* SrSbSe₂F (P4/nmm, tetragonal), biaxial ε_∥ = -1.2%, (001) plane: SevenNet-l3i5+D3(BJ) (machine-learned potential) volume per atom 23.4 Å^3/atom
* Li6CoCl8 (Fm-3m), -0.8% biaxial strain in the (111) plane: PBE volume per atom 17.9 Å^3/atom; vs experiment: unstrained Li6CoCl8 (Fm-3m): volume = 17.99 Å³/atom (diffraction)
* Al₃As₂Sb (P3m1, trigonal), +1.5% [0001] uniaxial strain: PET-MAD-S 1.6 (machine-learned potential) volume per atom 25.3 Å^3/atom
* cubic cesium silver antimony bromide: r2SCAN volume per atom 35.4 Å^3/atom
* Bi₂AlGa (P3m1, trigonal), -2.4% [0001] uniaxial strain: PBE volume per atom 33.4 Å^3/atom
* NiIrGe (P6₃/mmc, hexagonal): r2SCAN volume per atom 13.4 Å^3/atom
* ZrHf₃O₈ (Pmmm, orthorhombic): PBEsol volume per atom 10.6 Å^3/atom
* MgAg2Sc (Fm-3m): LDA volume per atom 17.7 Å^3/atom
* SnCaNP (R3m, rhombohedral): PET-OMAD-S (machine-learned potential) volume per atom 17.1 Å^3/atom
* Ir₄In₂EuGe₄ (I4̄2m, tetragonal): PBE+U volume per atom 19.7 Å^3/atom
* nickel monosulfide (Cmc2₁, orthorhombic): PBE volume per atom 16.1 Å^3/atom; vs experiment: NiS (R3m): volume = 14.02 Å³/atom (diffraction)
* CsPbI3 (I4/mcm): PBE volume per atom 50.8 Å^3/atom; vs experiment: CsPbI3 (Pnma): volume = 44.51 Å³/atom (295 K, diffraction)
* FeB-type hafnium monosilicide, +1% [100] uniaxial strain: MACE-MPA-0 (machine-learned potential) volume per atom 17.1 Å^3/atom; vs experiment: unstrained HfSi (Pnma): volume = 16.97 Å³/atom (diffraction)
* CaF2-type cobalt disilicide, pressurized to 6 GPa: r2SCAN volume per atom 12.2 Å^3/atom; vs experiment: CoSi2 (Fm-3m) at ambient pressure: volume = 12.87 Å³/atom (diffraction)
* Pt2GaBi (Pmmn), -3% biaxial strain in the (001) plane: rev-vdW-DF2 (remark: doubtful: the cell isn't fully relaxed) volume per atom 20.3 Å^3/atom
* AlCu₂Ni (R3̄m, rhombohedral): TPSS volume per atom 12.1 Å^3/atom